Computed values

According to PBE0, ordered GeTe0.5Se0.5 (space group R3m) ((0001) plane strained biaxially by -2%) has a calculated minimum direct band gap of 1.094 eV.

As measured, unstrained SiC (4H, P63mc) has a = 3.079, c = 10.073 Å and a density of 3.22 g/cm³ (298 K, from lattice parameters). At the PBEsol level, 4H-SiC (space group P63mc) ((0001) plane strained biaxially by +1.5%) shows a lattice parameter a of 3.126 angstrom, a cell length c of 10.05 angstrom, a crystal density of 3.131 g/cm³, an avg. NN distance rNN of 1.896 angstrom, a shortest center-to-vertex distance in the Si coordination polyhedron of 1.893 angstrom and a maximum distance from Si to its first-shell neighbors of 1.908 angstrom.

At the PBEsol level, Fe2 Mn1 Ni3 (space group C2/m) (ε_[100] = -2%, uniaxial) shows a DOS near EF (about ±0.2 eV) of 1.398 states/eV per atom, a spin polarisation in the vicinity of the Fermi level of 2.02 %, a maximum spin magnetic moment on a single atom of 2.091 μ_B, a ΔE vs. the undeformed cell of 2.660 meV atom⁻¹ and an axial stress under uniaxial loading (tensile positive) of -3.824 GPa.

At the r²SCAN level, Mg1 O5 Ti1 Zr1 (space group Amm2) (applied [100]–[010] shear of +4.5%) shows a harmonic mean of the directional hole effective masses of 3.262 m_0, a ΔE vs. the undeformed cell of 6.535 meV atom⁻¹ and a shear stress of 3.739 GPa.

At the PBE level, TaW (space group Pm-3m) shows a crystal density of 17.79 g/cm³ and an avg. NN distance rNN of 2.807 angstrom.

At the PET-MAD-S 1.6+D3(BJ) (machine-learned potential) level, C7 Si6 Sn1 (space group R3m) (ε_[0001] = -2.4%, uniaxial) shows a volume of 10.8 Å³/atom.

According to PBE, Co1 Fe1 Pd2 (space group Fm-3m) has a magnetic moment per atom of 1.40 μ_B/atom.

According to PBE, Ag1 Hg1 Mg1 Sn1 (space group F-43m) has a DOS near EF (about ±0.2 eV) of 0.487 states/eV per atom and an average band velocity magnitude at EF of 10.30 10⁵ m/s.

At the PBEsol level, O2 Si1 (space group I41/amd) shows an energy difference ΔE with respect to the Pccn phase of 115.8 meV atom⁻¹.

At the r²SCAN level, Hf1 N3 Zr2 (space group Immm) (remark: doubtful: it includes the strain energy of another functional's geometry) shows an E_form of -2.00 eV atom⁻¹.

Measurements on InP (P63mc) find a band gap of 1.42 eV (nanostructure, 300 K, photoluminescence). According to PBE, wurtzite InP ((0001) plane strained biaxially by -2%) has a calculated Eg of 0.76 eV.

Measurements on Al2 Cu1 (I4/mcm) find a volume of 14.96 Å³/atom (diffraction). At the MACE-MPA-0 (machine-learned potential) level, Al2 Cu1 (space group P4/mmm) shows a volume of 16.6 Å³/atom.

According to MACE-MPA-0 (machine-learned potential), Bi1 Fe1 O6 Sr2 (space group Fm-3m) (remark: not the ground state) has a G_Hill of 69.04 GPa, an aggregate Young's modulus Y (VRH) of 178.9 GPa, an elastic stiffness constant C11 of 242.1 GPa, an elastic stiffness constant C12 of 97.78 GPa, an elastic stiffness constant C44 of 67.03 GPa and a Hill-averaged Poisson ratio of 0.296.

At the r²SCAN level, Ba2 O9 Sr1 Ti3 (space group Cmmm) (ε_[100] = -1.2%, uniaxial) shows a calculated minimum direct band gap of 2.292 eV.

At the WC level, ordered Ge2.5Si0.5N4 (space group Pm) (applied [010]–[001] shear of +3.6%) shows a calculated Eg of 2.23 eV.

According to HSEsol, an isolated sheet of S1 Se1 Ti1 (remark: doubtful: this k-mesh is coarse for a metal) has a work function φ of 5.29 eV.

At the PBE+D3 level, Li1 O2 Sb1 (space group P3m1) shows a volume of 15.2 Å³/atom.

At the PBEsol level, Li2 Pb1 Sn1 Te4 (space group I-4) (remark: doubtful: the gap is so narrow that the bands may be inverted) shows a CBM effective mass of 0.48 m_0.

According to LAK, Al1 B1 Ga2 N4 (space group Pm) has a harmonic mean of the directional hole effective masses of 0.604 m_0.

At the PET-MAD-S 1.6 (machine-learned potential) level, an isolated sheet of Bi2 Pb1 Te4 shows an average in-plane Young's modulus Y2D of 52.78 N/m.

According to HSE06@PBE, ordered Ga0.4Al0.6P (space group Imm2) has a calculated minimum direct band gap of 2.435 eV.

According to LDA, C4 Nb1 Ta2 Ti1 (space group Cmmm) ((001) plane strained biaxially by -0.8%) has a lattice parameter a of 6.158 angstrom, a lattice parameter b of 8.712 angstrom, a cell length c of 3.119 angstrom, a crystal density of 10.93 g/cm³, an avg. NN distance rNN of 2.169 angstrom and a shortest center-to-vertex distance in the Ti coordination polyhedron of 2.152 angstrom.

According to r²SCAN, cubic K2SnBr6 (keeping the K2SeBr6 lattice) (remark: doubtful) has a harmonic mean of the directional hole effective masses of 1.046 m_0.

At the r²SCAN level, Al1 Ga1 In1 Sb3 (space group Imm2) ((100) plane strained biaxially by -2%) shows a calculated minimum direct band gap of 0.564 eV.

At the WC level, MoN (space group P63/mmc) shows a DOS near EF (about ±0.2 eV) of 0.395 states/eV per atom.

At the LDA level, Al1 As1 B3 N3 (space group Pmm2) shows a CBM effective mass of 0.56 m_0.

At the PBEsol+SOC level, Ni1 Ti1 (space group P4/nmm) shows a DOS near EF (about ±0.2 eV) of 1.244 states/eV per atom.

According to vdW-DF2, Ti3VB4 (space group Pm) (+3% biaxial strain in the (001) plane) has a DOS near EF (about ±0.2 eV) of 0.583 states/eV per atom, a ΔE vs. the undeformed cell of 26.44 meV atom⁻¹ and an average of the two in-plane principal stresses (tension taken as positive) of 12.03 GPa.

According to PBEsol, C1 N1 Ti1 Zr1 (space group R3m) has a calculated Eg of 0.00 eV.

According to PBEsol, Ta3VC4 (space group P21/m) (+1% biaxial strain in the (001) plane) has a DOS near EF (about ±0.4 eV) of 0.387 states/eV per atom, a ΔE vs. the undeformed cell of 4.066 meV atom⁻¹ and an average of the two in-plane principal stresses (tension taken as positive) of 6.215 GPa.

According to PBEsol, AgInFe4O8 (space group F-43m) (remark: not the ground state) has an E_form of -1.07 eV atom⁻¹.

According to PBEsol, ordered Mg0.5Zn0.5O (space group P-3m1) (ε_[11-20] = +2.4%, uniaxial) has a harmonic mean of the directional hole effective masses of 1.178 m_0, a ΔE vs. the undeformed cell of 3.944 meV atom⁻¹ and an axial stress under uniaxial loading (tensile positive) of 5.439 GPa.